First-principles data

revPBE run on tetragonal tungsten disilicide in I4/mmm, no. 139, -0.5% (100) biaxial strain (remark: without LO-TO splitting) finished: highest-frequency Γ mode without LO–TO splitting = 450 cm⁻¹; vs measured: WSi2 (I4/mmm): highest zone-centre phonon = 450 cm⁻¹ (film, Raman scattering)
EAM (force field) run on L12 Ni₃Fe in Pm-3m, no. 221, uniaxially strained by +1% along [001] finished: elastic strain energy = 0.764 meV/atom, axial stress under uniaxial loading (tensile positive) = 2.383 GPa
DFT (PBE) run on tetragonal BaTiO3 in P4mm, -2.4% biaxial strain in the (001) plane finished: strain perpendicular to the (001) plane = 6.167 %
rigid-ion Morse (force field) run on NiZn₅O₆ in P3m1, no. 156, -2% (0001) biaxial strain finished: elastic strain energy = 5.800 meV/atom, mean biaxial stress (tension positive) = -4.107 GPa
DFT (PBE) run on BaNiOSe in Cmcm finished: DOS near EF (about ±0.2 eV) = 0.702 states/eV per atom
HSEsol run on In3Ga2AlSb6 in C2 finished: calculated minimum direct band gap = 0.594 eV
optB88-vdW run on CoInCu in P3m1, no. 156 finished: V/N = 15.5 Å3/atom
r2SCAN+D3(BJ)-ATM run on ordered Hf₀.₂Zr₀.₈O₂ in R-3m, no. 166, under 5 GPa finished: calculated minimum direct band gap = 4.307 eV
HSE06 hybrid DFT run on Ba₂SiN₂Cl₂ in C2/m, no. 12 finished: calculated minimum direct band gap = 4.188 eV
DFT-LDA run on alpha-silicon nitride, +2% (0001) biaxial strain finished: V/N = 10.7 Å3/atom; vs measured: unstrained Si3N4 (P31c): volume = 10.49 Å³/atom (diffraction)
DFT (PBE) run on rock-salt tin antimonide (remark: doubtful) finished: DOS near EF (about ±0.2 eV) = 0.489 states/eV per atom
DFT (PBE) run on Sc₆CoTe₂ in P-62m, no. 189, uniaxially strained by -1% along [0001] finished: DOS near EF (about ±0.2 eV) = 1.232 states/eV per atom
r2SCAN meta-GGA run on beta-mercury sulfide finished: V/N = 26.2 Å3/atom; vs measured: volume = 25.05 Å³/atom (diffraction)
optB88-vdW run on WVSeTe₃ in P3m1, no. 156, +1.2% (0001) biaxial strain finished: total magnetic moment per atom = 0.16 μB/atom
DFT (PBE) run on BiVS4 in P-6m2, spins alternating (10-10) planes (remark: doubtful: it includes the strain energy of another functional's geometry) finished: relative energy vs. FM start = 58.97 meV per V atom
DFT-LDA run on In3PSb2 in P3m1 finished: DOS near EF (about ±0.2 eV) = 0.060 states/eV per atom
MACE-MPA-0 (machine-learned potential) run on H2ZnSiO4 in Pm (remark: without LO-TO splitting) finished: highest-frequency Γ mode without LO–TO splitting = 2713 cm⁻¹
HSE03 run on titanium dioxide in P3₂21, no. 154 finished: calculated energy gap = 4.71 eV; vs measured: TiO2 (anatase, I41/amd): band gap = 3.2 eV (bulk value)
DFT (PBEsol) run on TaCoAl2 in Fmmm, +1.6% uniaxial strain along [010] finished: maximum distance from Al to its first-shell neighbors = 2.752 Å, average lateral strain = -0.466 %
PBE+U run on Ag₂VAsO₆ in P-1, no. 2 finished: maximum local spin moment = 0.000 Bohr magnetons
DFT (PBEsol) run on disilicon dinitride oxide in Imm2, no. 44 finished: bulk elastic modulus = 115 GPa
PET-OMat-S (machine-learned potential) run on diopside (calcium magnesium metasilicate), +1% (001) biaxial strain finished: elastic strain energy = 1.378 meV/atom, mean biaxial stress (tension positive) = 1.864 GPa
SevenNet-0 (machine-learned potential) run on CoCu₂ in I4/mmm, no. 139 finished: V/N = 11.5 Å3/atom
PBE+U run on Pr2GdNSe3 in Pnma finished: V/N = 25.7 Å3/atom